## zinc-blende ZnSe in F4̄3m, No. 216
PET-MAD-S 1.6 (machine-learned potential) results
atomic volume: 22.7 Å^3/atom
expt.: volume 22.76 Å³/atom (diffraction)

## WPtCu in P4/nmm, No. 129, biaxial ε_∥ = +2%, (110) plane
r²SCAN results
remark: without LO-TO splitting
highest-frequency Γ mode without LO–TO splitting: 218 cm⁻¹

## WPd₂Ag in P4/mmm, No. 123
r²SCAN results
atomic volume: 15.5 Å^3/atom

## ordered Hf₀.₅Zr₀.₅O₂ in P4̄m2, No. 115, under +3% shear between [001] and [110]
GGA-PBEsol results
remark: without LO-TO splitting
highest-frequency Γ mode without LO–TO splitting: 657 cm⁻¹

## BaAlGaO₄ in Cc, No. 9
r²SCAN results
electron effective mass: 0.43 m_0

## Sr2Ca2As2S in I4/mmm
r2SCAN-L results
atomic volume: 29.9 Å^3/atom

## CdSnPAs in I2₁2₁2₁, No. 24
PET-OMAD-S (machine-learned potential) results
G_Hill: 26.67 GPa
VRH Young's modulus: 69.37 GPa
Voigt-Reuss-Hill Poisson ratio ν_VRH: 0.300
longitudinal acoustic velocity (polycrystalline average): 4.204 km/s
shear sound speed (polycrystalline): 2.245 km/s
elastic Debye temperature θ_D: 250.6 K

## ordered Cd₀.₇₅Zn₀.₂₅Te in R3m, No. 160
r²SCAN results
remark: doubtful
lattice contribution to the c-axis thermal conductivity at room temperature: 3.788 W m⁻¹ K⁻¹

## Ba3BrCl5 in Amm2
r2SCAN+D3(BJ)-ATM results
highest Γ-point phonon frequency of the simulation cell: 213.0 cm⁻¹
BaBr₂–BaCl₂ mixing energy (P6̄2m endmembers as reference): 19.22 meV atom⁻¹

## MgMn₃SeTe₃ in C2, No. 5
PET-OMat-S (machine-learned potential) results
G_Hill: 12.34 GPa
VRH Young's modulus: 33.49 GPa
highest Γ-point phonon frequency of the simulation cell: 258.4 cm⁻¹
Voigt-Reuss-Hill Poisson ratio ν_VRH: 0.356
longitudinal acoustic velocity (polycrystalline average): 3.571 km/s
shear sound speed (polycrystalline): 1.687 km/s

## CuRh₂Zn in I4̄m2, No. 119
LAK results
remark: doubtful: it includes the strain energy of another functional's geometry
formation energy from the elements: -0.14 eV/atom

## CsMgSbBr₆ in P312, No. 149, at p = 1.5 GPa
r²SCAN results
atomic volume: 36.0 Å^3/atom

## AlW₄ in I4/m, No. 87
BLYP results
density of states within about 0.2 eV of the Fermi energy: 0.526 states/eV per atom

## Cu₂ZnCl₄ in P4̄2m, No. 111, in the Cu₂ZnBr₄ lattice
HSE results
average nearest-neighbour interatomic distance: 2.368 Å
average nearest-neighbor distance at the 3-coordinate Cl site: 2.411 Å

## RhAsSe in P2₁3, No. 198
GGA-PBEsol results
calculated band gap E_g: 0.90 eV

## Zn5STe4 in Imm2
MVS results
calculated E_g^dir: 2.267 eV